Simulation summary

| Crystal | Symmetry | Case | Functional | Remark | Result | experiment |
|---|---|---|---|---|---|---|
| Mg4CoNi | No. 21 | - | EAM (force field) | doubtful: it relaxed to a cell whose proportions differ from the given one's by over 8% | shear modulus (Hill average) 16.06 GPa; Young's modulus (Hill average) 44.37 GPa; highest zone-centre vibration of the computed cell 319.7 cm⁻¹; energy of mixing from Mg2Ni and Mg2Co in the P6222 structure 0.290 meV/atom | - |
| InGa2Sb3 | No. 119 | (100) surface, 6.6 Å film | DFT (r2SCAN) | - | theoretical smallest direct gap 0.448 eV | - |
| Li2MgPb | No. 194 | (0001) surface, 4.3 Å film | PET-OMat-S (machine-learned potential) | - | surface energy 0.38 J/m2 | - |
| K2AlBZrO6 | No. 160 | - | DFT-PBEsol | doubtful: it includes the strain energy of another functional's geometry | energy of mixing from K2B2ZrO6 and K2Al2ZrO6 in the R-3m structure 27.81 meV/atom | - |
| ordered Sc0.5In0.5N | No. 123 | (110) surface, 9.1 Å film | SCAN | - | electron affinity 3.67 eV | - |
| Fe3Co3NiPd2 | No. 157 | (10-10) surface, 3.8 Å film | PET-OMat-S (machine-learned potential) | - | surface energy 1.93 J/m2 | - |
| PtCo3Al4 | No. 123 | - | DFT-PBE | - | density of states within about 0.4 eV of the Fermi level 0.433 states/eV per atom | - |
| Mg3H4Se5 | No. 164 | neutral V_H (site 2 of 2), 36-atom cell | PBE+D3(BJ) | - | mean outward shift of the defect site's first shell of neighbours -0.274 Å; largest shift of a host atom 0.555 Å | - |
| HfTiZr2O8 | No. 121 | neutral Hf_i, 24-atom cell | hybrid DFT (HSE06) | - | theoretical widest gap near the Fermi level 3.250 eV; theoretical gap between filled and empty levels 0.423 eV | - |
| ScGa2PO7 | Cm | - | DFT-PBEsol | doubtful: it includes the strain energy of another functional's geometry | formation energy -2.40 eV/atom | - |
| PtSn4 | No. 68 | (001) surface, 6.4 Å film | DFT (LDA) | - | surface energy 0.84 J/m2 | - |
| MgZn2O3 | Imm2 | (010) surface, 9.8 Å film | hybrid DFT (HSE06) | - | theoretical band gap 3.34 eV | MgZn2O3 (alloy, P63mc): band gap 3.99 eV (film, optical transmission) |
| LiAgF2 | No. 166 | (10-10) surface, 3.4 Å film | DFT-PBEsol | - | surface energy 0.80 J/m2 | - |
| Cu4InGa3O8 | No. 10 | - | hybrid DFT (HSE06) | - | theoretical widest gap near the Fermi level 2.174 eV; theoretical gap between filled and empty levels 2.174 eV | - |
| ordered CdS0.75Se0.25 | No. 156 | As_S (site 3 of 3), 1 in 12 | AM05 | doubtful: it includes the strain energy of another functional's geometry | substitution energy 2.25 eV | - |
| ordered Ba0.5Sr0.5Al4 | No. 12 | In_Al (site 3 of 3), 1 in 24 | SevenNet-l3i5 (machine-learned potential) | doubtful | substitution energy -0.06 eV | - |
| Ge3SnSi2N8 | No. 166 | - | DFT (r2SCAN) | - | volume 9.9 Å³/atom | - |
| 2H delafossite CuAlO2 | - | neutral F_i, 32-atom cell | DFT-PBE | - | net spin moment of the cell 0.999 μB; largest spin moment on one atom 0.239 μB | - |
| CoCuSi2 | No. 26 | (010) surface, 11.3 Å film | AM05 | doubtful: it includes the strain energy of another functional's geometry | surface energy 2.01 J/m2 | - |
| SnSiO4 | Pmmm | - | DFT-PBEsol | - | density 5.749 g/cm³; mean distance to the nearest neighbour 1.879 Å; lattice constant a 2.955 Å; lattice constant b 6.365 Å; lattice constant c 6.475 Å; mean distance from Si to its 6 nearest neighbours 1.888 Å | - |
| MgAu | R-3m | - | DFT-PBEsol | - | theoretical band gap 0.00 eV | - |
| SiO2 | No. 1 | - | HSE06@PBE | - | theoretical widest gap near the Fermi level 7.464 eV; theoretical gap between filled and empty levels 7.464 eV | SiO2 (quartz, P3121): band gap 9.0 eV (approximate) |
| ordered Cd0.5Hg0.5Se | No. 156 | (11-20) surface, 6.6 Å film | PBE+D3(BJ) | - | ionization potential 5.71 eV | - |
| L12 PdNi3 | - | - | DFT-PBE | - | density of states within about 0.4 eV of the Fermi level 1.536 states/eV per atom; spin polarisation near the Fermi level -66.26 %; largest spin moment on one atom 0.725 μB | - |